- ordered HfGeSe$_{0.5}$S$_{0.5}$ in P4mm, No. 99: PET-OMAD-S (machine-learned potential) bulk modulus B 122 GPa
- GeSi$_{2}$O$_{6}$ in C222, No. 21, -1% [001] uniaxial strain: PBE0@PBE calculated smallest valence-to-conduction band gap at the same k-point 7.047 eV
- hexagonal graphite (C), (0001) plane strained biaxially by +1%: rVV10 (remark: doubtful) c 6.749 Å [experimental value: unstrained C (graphite, P63/mmc): a = 2.461, c = 6.708 Å (288 K, X-ray diffraction)]
- ScPb$_{2}$TaO$_{6}$ in Amm2, No. 38: HSE calculated electronic band gap 3.96 eV
- Ga3P2As in P3m1: GFN1-xTB (tight binding) lowest optical phonon frequency at Γ (imaginary shown as negative) 53.88 cm-1
- Ba$_{3}$ZrTi$_{2}$O$_{9}$ in P4/mmm, No. 123: revPBE effective mass of electrons 0.67 m0
- ordered Hf$_{0.5}$Zr$_{0.5}$Se$_{2}$ in P-3m1, No. 164, applied [1-100]–[11-20] shear of +3.6%: PET-OMAD-S+D3(BJ) (machine-learned potential) strain energy 3.784 meV atom⁻¹, shear stress τ 1.534 GPa
- Heusler TiFe2Sn in Fm-3m, -1% biaxial strain in the (001) plane: GGA-PBEsol calculated electronic band gap 0.00 eV
- Ta$_{6}$PtAl in P-4m2, No. 115: PET-OMat-S (machine-learned potential) isotropic shear modulus μ (Hill approximation) 72.18 GPa, polycrystalline Young's modulus (Hill) 192.2 GPa, stiffness matrix element C11 327.1 GPa, stiffness matrix element C12 124.2 GPa, stiffness matrix element C13 119.9 GPa, stiffness matrix element C33 331.4 GPa
- GaS, nanosheet: HSEsol ionization potential (IP) 6.87 eV
- ordered Cd$_{0.75}$Zn$_{0.25}$Se in P3m1, No. 156, (0001) plane strained biaxially by -1.5%: PBE+D3(BJ) effective mass of electrons 0.07 m0
- orthorhombic SnSe in Pnma, No. 62: LDA effective mass of electrons 0.14 m0
- Pd2TeSeS2, sheet, -1% biaxial strain in its plane: r²SCAN (remark: doubtful) ionization potential (IP) 5.41 eV
- Ba2PbTiO6 in P4mm: HSE calculated electronic band gap 2.10 eV
- tetragonal perovskite BaTiO$_{3}$, (110) plane strained biaxially by -1.2%: HSE calculated smallest valence-to-conduction band gap at the same k-point 3.722 eV [experimental value: unstrained BaTiO3 (tetragonal, P4mm): smallest direct gap = 3.05 eV (single crystal, 298 K, from k^2 extrapolation, optical absorption edge)]
- chalcopyrite AgAlSe$_{2}$: revTPSS calculated electronic band gap 1.41 eV [experimental value: band gap = 2.55 eV]
- CrNbCN in R3m, No. 160: PET-OMat-S (machine-learned potential) bulk modulus B 256 GPa
- B1 AlN, +1% [111] uniaxial strain: PBEsol+D3 strain energy 1.759 meV atom⁻¹, applied uniaxial stress (σ > 0 for tension) 6.700 GPa
- MoSiC$_{2}$ in P6$_{3}$mc, No. 186: GGA-PBEsol stiffness matrix element C33 454.6 GPa, stiffness matrix element C44 76.32 GPa
- ordered In$_{0.5}$Al$_{0.5}$N in P3m1, No. 156: LDA calculated electronic band gap 0.61 eV [experimental value: In0.5Al0.5N (alloy, wurtzite, P63mc): optical gap = 2.56 eV (film, sputtered on sapphire, degenerate n-type 10^20-10^21 cm-3, Burstein-Moss shifted)]
- MnTiCl6, sheet, +2.4% biaxial strain in its plane: HSEsol ionization potential (IP) 7.79 eV
- Bi$_{5}$SbS$_{9}$, nanosheet: GGA-PBE harmonic average of the effective mass of holes over crystal directions 2.556 m0
- Lu$_{8}$O$_{8}$STe$_{3}$ in P4/mmm, No. 123: MACE-MPA-0 (machine-learned potential) (remark: without LO-TO splitting) highest phonon wavenumber at q = 0 (without LO–TO splitting) 502 cm-1
- ZnSe, under biaxial strain of +2% in the (001) plane, other dimensions fixed: GGA-PBEsol (remark: doubtful) average electronic part of the relative permittivity 7.580, polarization-averaged long-wavelength refractive index 2.753 [experimental value: unstrained ZnSe (F-43m): electronic permittivity = 5.9, refractive index = 2.4 (infrared)]
- ordered Ge$_{0.25}$Si$_{0.75}$ in Cm, No. 8, -1% [001] uniaxial strain: GFN1-xTB (tight binding) calculated electronic band gap 0.29 eV
- Ni$_{2}$HgSi in P4/mmm, No. 123, at a pressure of 4 GPa: GGA-PBE N(E) within ~0.2 eV of E$_{F}$ 0.347 states/eV per atom, average v$_{F}$ 6.189 10⁵ m/s
- HfTiVN3 in I4mm, +0.5% biaxial strain in the (001) plane: GGA-PBEsol N(E) within ~0.2 eV of E$_{F}$ 0.526 states/eV per atom, strain energy 1.029 meV atom⁻¹, avg. in-plane stress (+ = tension) 3.496 GPa
- γ-CuBr in F-43m, No. 216, +0.8% [110] uniaxial strain: GGA-PBEsol strain energy 0.137 meV atom⁻¹, applied uniaxial stress (σ > 0 for tension) 0.288 GPa
- PtSn$_{4}$ in Ccce, No. 68, +3% [001] uniaxial strain: r²SCAN N(E) within ~0.2 eV of E$_{F}$ 0.280 states/eV per atom
- zircon-type ThGeO$_{4}$, -2% [100] uniaxial strain: SevenNet-0 (machine-learned potential) strain energy 4.196 meV atom⁻¹, applied uniaxial stress (σ > 0 for tension) -4.619 GPa
- HfGeO$_{4}$ in Pmmn, No. 59: LDA (remark: doubtful: it includes the strain energy of another functional's geometry) ΔH$_{f}$ -2.72 eV atom⁻¹
- ordered K$_{1.5}$Na$_{0.5}$SO$_{4}$ in P-3m1, No. 164, at a pressure of 5 GPa: GGA-PBEsol (remark: doubtful) harmonic average of the effective mass of holes over crystal directions 3.789 m0